Crystal; Symmetry; Case; experimental value; Method; Remark; Result
Sr2CoPd3Ga4; P-4m2; -; -; PBEsol; doubtful: it relaxed to a cell whose proportions differ from the given one's by over 8%; formation energy from the elements -0.58 eV per atom
polar orthorhombic HfO₂; Pca2₁, #29; [001] axis strained uniaxially by -1.5%; unstrained HfO2 (phase not stated): band gap = 5.8 eV (approximate); HLE16; -; calculated band gap Eg 4.49 eV
Ba₅Sb₂OS; P4/mmm, #123; -; -; PBEsol; -; electron band mass 0.19 mₑ
Ga₂Se₂Te; I4₁md, #109; under biaxial strain of +1.5% in the (001) plane, other dimensions fixed; -; LDA; -; calculated band gap Eg 1.62 eV
Si₅CSn₄; R3m, #160; under biaxial strain of +1% in the (112̄0) plane, other dimensions fixed; -; GFN1-xTB (tight binding); -; "energy difference ΔE with respect to the unstrained lattice 2.276 meV per atom; avg. in-plane stress (+ = tension) 1.615 GPa"
Ca₂Cd₃Cu₂; C2/m, #12; -; -; AM05; doubtful: it includes the strain energy of another functional's geometry; formation energy from the elements -0.18 eV per atom
YbIn₂O₄; C2/m, #12; +1.5% [0001]/[11̄00] shear strain; -; HSE06; 4f levels left out; calculated band gap Eg 1.91 eV
PbZn2Se2Te; P3m1; -; -; HSE06; -; electron band mass 0.70 mₑ
YGeTaO₆; P312, #149; biaxial ε∥ = -1%, (0001) plane; -; PBEsol; doubtful; directionally averaged hole effective mass (harmonic mean) 2.205 mₑ
Hf₂VS₄Se₂; P3m1, #156; -; -; r²SCAN+D3(BJ); doubtful: it includes the strain energy of another functional's geometry; formation energy from the elements -1.35 eV per atom
TlNa2Bi; Pmmn; -; -; r2SCAN; -; formation energy from the elements -0.39 eV per atom
beta-WSnO₄; -; -; WSnO4 (phase not stated): formation enthalpy = -1163 kJ/mol (298 K); PBEsol; -; formation energy from the elements -1.89 eV per atom
Ni₃Al; Cmmm, #65; -; -; MS-B86bl; -; near-Fermi-level density of states (DOS, window half-width ≈ 0.2 eV) 0.790 states/eV per atom
Ti₂Nb₂MoNi; P4mm, #99; biaxial ε∥ = -1.5%, (110) plane; -; HISS; -; calculated band gap Eg 0.00 eV
SrCu₂GeS₄; I4̄2m, #121; -; -; HSE06; -; "onset of the high-absorption region (α ≥ 10/μm) 3.361 eV; reflectivity at 589 nm 18.85 %; index of refraction n for 589 nm light 2.534; extinction coefficient at 589 nm 0.000; index of refraction n for 193 nm light 2.476; extinction coefficient at 193 nm 1.238"
keatite (SiO2); P43212; -1.5% uniaxial strain along [001]; unstrained SiO2 (P43212): volume = 13.22 Å³/atom (293 K, diffraction); PBEsol; -; volume per atom 14.2 Å3/atom